Computed values

[WC] Ga2 S2 Te1 [Immm]: cell volume per atom = 22.9 Å^3/atom
[rev-vdW-DF2] As1 Ge1 Se1 [Pnna], +1.5% biaxial strain in the (001) plane: cell volume per atom = 26.1 Å^3/atom; vs lab value: unstrained As1 Ge1 Se1 (Pnna): volume 24.94 Å³/atom (diffraction)
[HSE] Hg1 S4 Sn1 Zn2 [I-42m], -2% biaxial strain in the (001) plane: cell volume per atom = 24.0 Å^3/atom
[HSE] Pb5 S5 Se1 Sn1 [Pm], -2% uniaxial strain along [100]: cell volume per atom = 26.7 Å^3/atom
[SevenNet-0 (machine-learned potential)] In3 Ru2 Ti3 [P-62m]: cell volume per atom = 18.0 Å^3/atom
[r²SCAN] LaRhNiSnSb [P4/nmm], -1% biaxial strain in the (100) plane: cell volume per atom = 20.4 Å^3/atom
[LDA] Ta2N [P-31m], -1.5% biaxial strain in the (0001) plane: cell volume per atom = 12.6 Å^3/atom
[LDA] ordered AlAs0.2Sb0.8 [I-4]: cell volume per atom = 27.5 Å^3/atom
[HSE03] Al3 Cu1 Ni4 [Pmmm]: cell volume per atom = 11.6 Å^3/atom
[r²SCAN] BaPt2B2 [I4/mmm]: cell volume per atom = 17.8 Å^3/atom
[PET-MAD-S 1.6 (machine-learned potential)] ordered SnS0.2Te0.8 [Imm2]: cell volume per atom = 31.6 Å^3/atom
[r²SCAN] Co3PdPtNi3 [Fmmm]: cell volume per atom = 12.0 Å^3/atom
[PET-MAD-S 1.6 (machine-learned potential)] Cl4 K1 Tl1 [I41/a], +4.5% biaxial strain in the (100) plane: cell volume per atom = 32.1 Å^3/atom; vs lab value: unstrained Cl4 K1 Tl1 (I41/a): volume 30.33 Å³/atom (diffraction)
[EAM (force field)] Al6 Fe5 [Immm], -1% biaxial strain in the (010) plane: cell volume per atom = 14.7 Å^3/atom
[r2SCAN+D3(BJ)] ordered Sn0.5Si0.5N [P-6m2]: cell volume per atom = 14.1 Å^3/atom
[PET-MAD-S 1.6 (machine-learned potential)] NbPt3 [Pmmn], +1% biaxial strain in the (100) plane: cell volume per atom = 15.9 Å^3/atom; vs lab value: unstrained NbPt3 (P21/m): volume 15.35 Å³/atom (diffraction)